Computed values

PBEsol run on WMo (P2/m), +3% biaxial strain in the (001) plane finished: lattice constant a = 2.805 Å, lattice constant b = 4.578 Å, lattice constant c = 7.513 Å, density = 14.45 g/cm³, mean distance to the nearest neighbour = 2.668 Å, shortest distance from Mo to its first shell of neighbours = 2.665 Å
LDA run on zinc-blende CSi finished: Poisson's ratio (Hill average) = 0.161, Vickers hardness (empirical estimate) = 30.30 GPa, longitudinal speed of sound in a polycrystal = 12.26 km/s, transverse speed of sound in a polycrystal = 7.792 km/s, elastic Debye temperature = 1181 K [experiment: Poisson's ratio 0.14 (3C (β)), Vickers hardness 2550 kgf/mm² (β, ceramic, 2 kgf load, hot pressed), longitudinal speed of sound 11.2 km/s (cubic), Debye temperature 1200 K (3C); CSi (phase not stated): transverse speed of sound 7.5 km/s (ceramic, 298 K, hot-pressed)]
PBE+D3(BJ) run on trigonal P2PbSi (#156), -0.5% biaxial strain in the (0001) plane finished: strain normal to the (0001) plane = 0.118 %
PBEsol run on KLiNb2O6 (R32) finished: hole mass (harmonic mean over directions) = 1.960 m_e
Stillinger-Weber (force field) run on monoclinic cadmium mercury selenide Cd7HgSe8 (#8) finished: volume = 27.7 Å³/atom
r2SCAN run on monoclinic GeO6SiTi (#3), -3.6% uniaxial strain along [001] finished: longest distance from O to its first shell of neighbours = 1.806 Å, mean transverse strain = 1.291 %
PBEsol run on α-quartz O2Si finished: electron effective mass = 0.50 m_e [experiment: O2Si (amorphous): electron mass 0.5 m_e (film, tunnelling effective mass, thermally grown thin oxide, Fowler-Nordheim tunnelling)]
PBE run on zinc-blende HgTe, at 1 GPa finished: volume = 35.7 Å³/atom [experiment: HgTe (F-43m) at ambient pressure: volume 34.01 Å³/atom (diffraction)]
LDA run on trigonal Fe-Pt-Ni compound FePt2Ni (#156) finished: magnetic moment = 0.97 μB/atom
GW (G₀W₀@PBE) run on cubic calcium chloride CaCl2 (#225) finished: theoretical smallest direct gap = 7.845 eV [experiment: CaCl2 (Pnnm): band gap 10.5 eV (single crystal, XPS and quantum yield)]
rev-vdW-DF2 run on trigonal Ge2InSbTe5 (#156) finished: volume = 29.6 Å³/atom
PBEsol run on CaCu5-type Cu5Sr, -1% biaxial strain in the (0001) plane finished: lattice constant a = 5.130 Å, lattice constant c = 3.986 Å, density = 7.410 g/cm³, mean distance to the nearest neighbour = 2.563 Å, shortest distance from Sr to its first shell of neighbours = 2.962 Å, longest distance from Sr to its first shell of neighbours = 3.248 Å [experiment: unstrained Cu5Sr (P6/mmm): a = 5.261, c = 4.058 Å (diffraction)]
MACE-MPA-0 (machine-learned potential) run on orthorhombic hafnium zirconium oxide HfZr3O8 (#71) finished: volume = 13.2 Å³/atom
PBE run on layered hexagonal AlN, started as P63/mmc (remark: doubtful) finished: static dielectric constant = 29.1 [experiment: AlN (wurtzite, P63mc): static permittivity 9.14]
PET-OMat-S (machine-learned potential) run on cubic Al-Mo-Co compound AlMoCo4 (#216) (remark: without LO-TO splitting) finished: highest zone-center phonon = 414 cm-1
LDA run on tetragonal scandium indium nitride Sc2InN3 (#139) finished: formation energy = -1.51 eV/atom
SevenNet-0 (machine-learned potential) run on LaTaFe4Si4 (C2/m) finished: shear modulus (Hill average) = 51.98 GPa, Young's modulus (Hill average) = 142.1 GPa
HSE03 run on hexagonal SeTeW (#186) finished: theoretical smallest direct gap = 1.555 eV
LDA run on monoclinic copper cobalt chromium oxide CuCo2CrO4 (#12), -0.5% biaxial strain in the (001) plane finished: density of states within about 0.2 eV of the Fermi level = 0.282 states/eV per atom, spin polarisation near the Fermi level = 9.66 %, largest spin moment on one atom = 3.364 μB
PBEsol run on orthorhombic hafnium zirconium titanium oxide Hf2ZrTiO8 (#38) finished: lattice constant a = 3.530 Å, lattice constant b = 7.046 Å, lattice constant c = 10.29 Å, density = 8.097 g/cm³, mean distance to the nearest neighbour = 2.009 Å
LDA (VWN) run on lonsdaleite (C) (P63/mmc), at 2 GPa finished: electron effective mass = 0.38 m_e [experiment: C (diamond, Fd-3m) at ambient pressure: electron mass 0.386 m_e (single crystal, conductivity, time-resolved cyclotron resonance)]
PBEsol run on Cd7Si (P4/mmm), +0.5% uniaxial strain along [001] (remark: doubtful: the k-mesh, or the interpolation on it, may be too coarse) finished: energy relative to the unstrained cell = 0.059 meV/atom
PET-OMat-S (machine-learned potential) run on tetragonal manganese silver aluminum carbide Mn6AgAlC2 (#123) finished: bulk modulus = 140 GPa
PET-OMat-S (machine-learned potential) run on tetragonal yttrium scandium gallium nitride YSc2GaN4 (#119) finished: formation energy = -1.32 eV/atom